First-principles data

Within MACE-MPA-0 (machine-learned potential), NbTiSi$_4$ (space group F222, no. 22) is found to have a volume per atom of 14.5 Å^3/atom.
Within SevenNet-0 (machine-learned potential), hcp metallic silver (space group P6$_3$/mmc, no. 194) (initial structure: hcp) is found to have a volume per atom of 18.1 Å^3/atom. Experiment gives Ag (P63/mmc) a volume of 17.81 Å³/atom (diffraction).
Within PBEsol, ordered Sn$_{0.5}$Si$_{0.5}$O$_2$ (space group Cmmm, no. 65) (ε$_{biax}$ = +3% in the (001) plane) is found to have a volume per atom of 10.4 Å^3/atom.
ScLuPCl (space group R3m, no. 160) was studied in PBEsol, where its volume per atom equals 19.7 Å^3/atom.
Within PBEsol, tetragonal tungsten silicide (ε$_{biax}$ = -1.2% in the (001) plane) is found to have a volume per atom of 13.1 Å^3/atom. In experiments on unstrained WSi2 (I4/mmm), the volume is 13.48 Å³/atom (diffraction).
Within LDA, HgSnSe$_2$ (space group P4/mmm, no. 123) (at 1.5 GPa) is found to have a volume per atom of 23.2 Å^3/atom.
orthorhombic BaF2 (space group Pnma) was studied in SevenNet-0 (machine-learned potential), where its volume per atom equals 18.9 Å^3/atom. Measurements on BaF2 (Fm-3m) find a volume of 19.86 Å³/atom (diffraction).
Within PET-OMat-S (machine-learned potential), CuZr (space group P4/nmm, no. 129) is found to have a volume per atom of 17.5 Å^3/atom.
Zn$_3$Ag (space group P$\bar{6}$m2, no. 187) was studied in PBE+D4, where its volume per atom equals 15.0 Å^3/atom.
Within PBEsol+D3(BJ), α-LiFeO2-type lithium indate is found to have a volume per atom of 10.7 Å^3/atom.
Al$_2$CuNi (space group P4/mmm, no. 123) was studied in PBE, where its volume per atom equals 12.7 Å^3/atom.
Within PBEsol, lithium metagermanate (space group Cmc2$_1$, no. 36) is found to have a volume per atom of 10.6 Å^3/atom. When it is measured, the volume is 10.66 Å³/atom (diffraction).
Within PET-OMat-S (machine-learned potential), PrMn3C2 (space group P6/mmm, no. 191) is found to have a volume per atom of 11.3 Å^3/atom.
Within MACE-MPA-0 (machine-learned potential), NbZr$_4$N$_5$ (space group R$\bar{3}$m, no. 166) is found to have a volume per atom of 12.0 Å^3/atom.
Within WC, HgZnS2 (space group P63mc) is found to have a volume per atom of 22.5 Å^3/atom.
Within SevenNet-l3i5 (machine-learned potential), B3 zinc monoxide is found to have a volume per atom of 12.4 Å^3/atom. When ZnO (P63mc) is measured, the volume is 11.90 Å³/atom (293 K, diffraction).